{"formula": "monoclinic BaWO2F4", "sg": "Cm, #8", "xc": "r2SCAN", "cell volume per atom [Å^3/atom]": 14.9}
{"formula": "trigonal AgBiTeI2", "sg": "P3m1, #156", "xc": "vdW-DF3-opt2", "cell volume per atom [Å^3/atom]": 36.8}
{"formula": "tetragonal PdSc2N2", "sg": "I4/mmm, #139", "xc": "r2SCAN", "cell volume per atom [Å^3/atom]": 12.5}
{"formula": "orthorhombic KPdH2", "sg": "Cmcm, #63", "xc": "r2SCAN", "cell volume per atom [Å^3/atom]": 18.0}
{"formula": "tetragonal Rb8CdBr10F40", "sg": "I422, #97", "xc": "r2SCAN+rVV10", "cell volume per atom [Å^3/atom]": 18.2}
{"formula": "tetragonal KNa2BeF5", "sg": "I4/mcm, #140", "xc": "r2SCAN", "cell volume per atom [Å^3/atom]": 12.2}
{"formula": "trigonal RbNa(BF4)2", "sg": "P-3, #147", "xc": "r2SCAN", "cell volume per atom [Å^3/atom]": 14.9}
{"formula": "orthorhombic RbBaInAs2", "sg": "Ima2, #46", "xc": "HSE06", "cell volume per atom [Å^3/atom]": 34.4}
{"formula": "orthorhombic Rb6CdBr8F32", "sg": "P222, #16", "xc": "r2SCAN+rVV10", "cell volume per atom [Å^3/atom]": 18.2}
{"formula": "rhombohedral Na3SnSb3Te7", "sg": "R3, #146", "xc": "r2SCAN+rVV10", "cell volume per atom [Å^3/atom]": 31.2}
{"formula": "tetragonal BaMnSi", "sg": "P4/nmm, #129", "xc": "r2SCAN+rVV10", "cell volume per atom [Å^3/atom]": 25.5}
{"formula": "NiAgSn2", "sg": "P-3m1", "xc": "r2SCAN", "cell volume per atom [Å^3/atom]": 19.8}
{"formula": "tetragonal HfMo8Ga", "sg": "P4/m, #83", "case": "spin-unpolarized", "xc": "r2SCAN", "cell volume per atom [Å^3/atom]": 16.0}
{"formula": "orthorhombic Ba3OBr4", "sg": "Amm2, #38", "xc": "r2SCAN", "cell volume per atom [Å^3/atom]": 33.9}
{"formula": "ThCl3", "sg": "P63/m", "case": "no spin", "xc": "r2SCAN+rVV10", "cell volume per atom [Å^3/atom]": 25.8}
{"formula": "tetragonal K4OI2", "sg": "I4/mmm, #139", "xc": "r2SCAN+rVV10", "cell volume per atom [Å^3/atom]": 33.6}
{"formula": "rhombohedral Lu2O3", "sg": "R-3c, #167", "xc": "r2SCAN", "cell volume per atom [Å^3/atom]": 13.6, "experiment": "Lu2O3 (I213): volume 13.94 Å³/atom (diffraction)"}
{"formula": "triclinic Ba2CrN3", "sg": "P-1, #2", "xc": "r2SCAN+rVV10", "cell volume per atom [Å^3/atom]": 17.7}
{"formula": "orthorhombic Cs2TeSe2", "sg": "Cmc21, #36", "xc": "r2SCAN+rVV10", "cell volume per atom [Å^3/atom]": 38.5}
{"formula": "orthorhombic K2NiTe", "sg": "Cmcm, #63", "xc": "r2SCAN+rVV10", "cell volume per atom [Å^3/atom]": 29.5}
{"formula": "orthorhombic K2NbVO6", "sg": "Amm2, #38", "xc": "r2SCAN", "cell volume per atom [Å^3/atom]": 12.8}
{"formula": "TiAl3-type VPt3", "xc": "r2SCAN", "cell volume per atom [Å^3/atom]": 14.7, "experiment": "volume 14.36 Å³/atom (diffraction)"}
{"formula": "pyrite-type CdO2", "xc": "r2SCAN", "cell volume per atom [Å^3/atom]": 12.5}
{"formula": "trigonal Sr2MgH6", "sg": "P-3m1, #164", "xc": "r2SCAN+rVV10", "cell volume per atom [Å^3/atom]": 11.9}